Compound & Symmetry & System & experiment & Theory & Remark & Result \\
\hline
Sr2Ca4TeSe5 & #5 & [100], [010] shear strain component = +2.25% & - & DFT-HSE06 & - & mean distance to the nearest neighbour 2.999 Å; shortest distance from Te to its first shell of neighbours 3.074 Å; longest distance from Te to its first shell of neighbours 3.235 Å \\
CrRh2 & #194 & biaxial ε_∥ = +1%, (11-20) plane & - & DFT-HSE06 & - & volume 13 Å³/atom \\
magnesium titanate (MgTiO3) & #63 & in the unit cell of MgGeO3 & unstrained MgTiO3 (R-3): static permittivity = 17 & DFT-r2SCAN & - & static dielectric constant 167 \\
SrPb2Te3 & #164 & - & - & DFT-HSE06 & - & calculated band gap 1.7 eV \\
NaAlSnPbO6 & #146 & - & - & MACE-MPA-0 (machine-learned potential) & - & shear modulus (Hill average) 67.00 GPa; Young's modulus (Hill average) 169.6 GPa; elastic constant C11 224.6 GPa; elastic constant C12 91.83 GPa; elastic constant C13 62.89 GPa; elastic constant C33 206.7 GPa \\
Mg2AuZn3 & R-3m & - & - & BLYP & - & volume 18 Å³/atom \\
Sr4Ir2Pt2C3N & #69 & - & - & r²SCAN+SOC & - & formation energy -0.4 eV/atom \\
CsRb2KS2 & #115 & [100] axis strained by +3.6%, remaining dimensions unchanged & - & DFT-HSE06 & - & calculated smallest direct gap 2.839 eV \\
TiVS3Se & #8 & - & - & r²SCAN+rVV10 & - & formation energy -1.3 eV/atom \\
Pt2PdGe & #69 & - & - & DFT-HSE06 & - & volume 15 Å³/atom \\
Zr2Ir3In2 & #166 & - & - & DFT-PBEsol & - & formation energy -0.6 eV/atom \\
Ba2ZnH6 & #164 & biaxial ε_∥ = +2.4%, (0001) plane & - & DFT-PBEsol & - & lowest optical phonon at the zone centre (negative if imaginary) 98.61 cm⁻¹; mean electronic relative permittivity 6.155; long-wavelength refractive index (mean over directions) 2.481 \\
MgPt2Ni & #12 & - & - & DFT-PBEsol & - & volume 14 Å³/atom \\
RuRh4Ga5 & P4/mmm & on the lattice of RuRh4Al5 & - & SevenNet-0 (machine-learned potential) & - & lowest optical phonon at the zone centre (negative if imaginary) 49.29 cm⁻¹ \\
HfAgZn2 & #71 & - & - & DFT-r2SCAN & - & volume 16 Å³/atom \\
CdSnSiO5 & #15 & - & - & DFT-PBEsol & without LO-TO splitting & highest zone-center phonon 929 cm-1 \\
silver gallium selenide (AgGaSe2) & #122 & in the unit cell of AgGaS2 & unstrained AgGaSe2 (I-42d): band gap = 1.8 eV (powder, optical band gap) & PBE0 & - & calculated smallest direct gap 2.505 eV \\
Cd2SnSiAs4 & #82 & - & - & SOGGA & - & bulk modulus 63 GPa \\
SnSiTe3 & P-31m & - & - & r²SCAN+rVV10 & - & density of states within about 0.4 eV of the Fermi level 0.328 states/eV per atom \\
BaAuIn3 & #107 & - & - & MS0 & - & density of states within about 0.2 eV of the Fermi level 0.383 states/eV per atom \\
Sc2In2AlN5 & #166 & - & - & MACE-MPA-0 (machine-learned potential) & - & formation energy -0.9 eV/atom \\
FeNi3Al4 & #123 & biaxial ε_∥ = +2.4%, (100) plane & - & DFT-HSE06 & - & lowest optical phonon at the zone centre (negative if imaginary) 119.2 cm⁻¹ \\
calcium chloride (CaCl2) & #225 & - & CaCl2 (Pnnm): band gap = 10.5 eV (single crystal, XPS and quantum yield) & DFT-r2SCAN & - & calculated band gap 5.4 eV \\
ScAgCuSn & F-43m & - & - & DFT (LDA) & doubtful: it includes the strain energy of another functional's geometry & formation energy -0.3 eV/atom \\